Calculated properties

Compound & Space group & experimental value & Method & Volume [A^3/atom] \\
\hline
HfS3 & P2_1/m, No. 11 & - & rev-vdW-DF2 & 20.4 \\
pyrochlore Cd2Ta2O7 & - & volume 12.71 Å³/atom (diffraction) & HSE06 & 12.8 \\
Ti2TlC & P63/mmc & - & r2SCAN & 15.3 \\
BiPd2Te3 & P-3m1 & - & r2SCAN+rVV10 & 25.1 \\
Ti2V2O7 & P-1, No. 2 & - & r2SCAN+U & 10.5 \\
Sr3Ag2O6 & I4/mmm, No. 139 & - & HSE06 & 15.1 \\
MgHf4N5 & I4/m, No. 87 & - & PBEsol & 11.2 \\
Tm2Sc3S6 & C2/m & - & r2SCAN & 20.1 \\